First-principles data

HSE run on SrSn2Te3 (P-3m1) finished: computed band gap = 1.1 eV
HSE run on LiVF6 (C2/m) finished: computed band gap = 4.9 eV
r²SCAN+SOC run on PtNiSi2 (Pmc21) finished: computed band gap = 0.0 eV
B1WC run on MgGeZn2O4 (Pmm2), on the lattice of MgSnZn2O4 finished: computed band gap = 2.6 eV
HSE run on Sr2TaNbO7 (Cm) finished: computed band gap = 5.8 eV
GW (G₀W₀@HSE06) run on CsK2Br3 (Immm), at 4 GPa finished: computed band gap = 7.4 eV
HSE run on Cs2Ge2BrCl5 (Cm) finished: computed band gap = 3.6 eV
HISS+SOC run on BaMgOPo (P63mc), +1% biaxial strain in the (0001) plane finished: computed band gap = 2.1 eV
HSE run on alpha-BiB3O6 (C2) finished: computed band gap = 5.3 eV; vs experiment: band gap = 4.55 eV (single crystal)
HSE run on YCuOSe (P4/nmm) finished: computed band gap = 2.4 eV; vs experiment: optical gap = 2.58 eV (polycrystal, bulk sample)
GGA-PBEsol run on LaPdSi (P-6m2), -2.4% uniaxial strain along [1-100] finished: computed band gap = 0.0 eV
r²SCAN run on Rb2Ca2SbBi (P4mm), +3% uniaxial strain along [100] finished: computed band gap = 1.6 eV